DFT results

Within r2SCAN+U+rVV10, O3TlV (space group Pnma) is found to have an average volume per atom of 16.4 Å³/atom.

Within HSE, AlGa2GeN5Zn (space group P1) is found to have a theoretical band gap of 2.95 eV.

Al2BaGeZr12 (space group Cmcm) was studied in r²SCAN, where its G equals 33 GPa and its modulus of elasticity equals 82 GPa.

CuIr24O52 (space group C2/m) was studied in r²SCAN, where its theoretical density equals 10.58 g/cm3, its energy relative to competing phases equals 40 meV atom⁻¹, its atomisation energy per atom equals 5.06 eV per atom and its electronic DOS g(E_F) equals 0.38 per eV per atom.

1T-PtS2 (space group P-3m1) was studied in HSE, where its theoretical band gap equals 1.22 eV. Measurements on it find a band gap of 0.7 eV (powder, quoted from Hulliger).

Within r2SCANh, Mg12BeS13 (space group R3) is found to have a theoretical band gap of 4.78 eV.

Within r2SCAN+rVV10, In2TiO5 (space group Pnma) (remark: no self-trapped carrier was found) is found to have an energy gain on self-trapping of an excess electron of 0.00 eV.

Ga2RuSb6 (space group P-1) was studied in r2SCAN+rVV10, where its theoretical band gap equals 0.29 eV.

Ir3Te8 (space group R-3) was studied in r²SCAN, where its magnetic moment equals 0.00 μB/atom.

Mo4ZnSnB4 (space group C222) was studied in r²SCAN, where its magnetic moment equals 0.00 μB/atom.

Within r²SCAN, Cu2Hg5S2Te6Ti4 (space group P-3m1) is found to have an E_form of -0.50 eV per atom.

Within r²SCAN, AlCoNb6O24Sc4 (space group P-1) is found to have an E_form of -3.10 eV per atom.